Within RS-DDH, trigonal Na$_2$LiRhH$_6$ in P-3m1, trigonal ((0001)-plane biaxial strain: -0.8%) is found to have a calculated lowest direct bandgap of 5.643 eV.
orthorhombic GaAl$_2$N$_3$ in Imm2, orthorhombic ((001)-plane biaxial strain: +2%, cell clamped out of plane) was studied in HSE06, where its calculated lowest direct bandgap equals 4.298 eV. In the lab, GaAl2N3 (alloy, P63mc) shows a band gap of 4.87 eV (film, optical transmittance and reflectance).
trigonal MgZn$_5$Se$_2$Te$_4$ in P3m1, trigonal was studied in HSE06, where its calculated lowest direct bandgap equals 1.730 eV.
Within GW (G₀W₀@r2SCAN), monoclinic B$_4$NP$_2$As in Cm, monoclinic is found to have a calculated lowest direct bandgap of 1.838 eV.
2H-molybdenum ditelluride in P6$_3$/mmc, hexagonal (external pressure of 1 GPa) was studied in HSE03, where its calculated lowest direct bandgap equals 1.290 eV. As measured, MoTe2 (P63/mmc) has a smallest direct gap of 1.06 eV (roughly, as the A exciton's energy, at an unstated temperature, by spectroscopic ellipsometry, on exfoliated multilayer flakes).
rhombohedral ordered Cd$_{0.75}$Hg$_{0.25}$Te in R3m, rhombohedral was studied in r2SCAN, where its calculated lowest direct bandgap equals 0.529 eV. Measurements on Cd0.75Hg0.25Te (alloy, F-43m) find an optical gap of 1.03 eV (film, electrodeposited, annealed at 300 C, optical absorption).
Within evGW0@r2SCAN, monoclinic ordered Ge$_{0.125}$Si$_{0.875}$ in Cm, monoclinic ((001)-plane biaxial strain: -1.6%) is found to have a calculated lowest direct bandgap of 1.557 eV.
Within LC-ωPBE, In5Ga2As3P4 in R3m is found to have a calculated lowest direct bandgap of 5.135 eV.
Within HSE06, hexagonal Rb$_2$CdZnSb$_2$ in P-6m2, hexagonal is found to have a calculated lowest direct bandgap of 0.501 eV and a direction-averaged hole mass m$_h$ (harmonic mean) of 0.127 m0.
Within HSE06, trigonal CaGaPO in P3m1, trigonal is found to have a calculated lowest direct bandgap of 3.278 eV.
tetragonal Rb$_2$CaMgAs$_2$ in P-4m2, tetragonal was studied in AM05+SOC, where its calculated lowest direct bandgap equals 1.164 eV.
tetragonal RbLiSe in P4/nmm, tetragonal was studied in HSE06, where its calculated lowest direct bandgap equals 3.370 eV.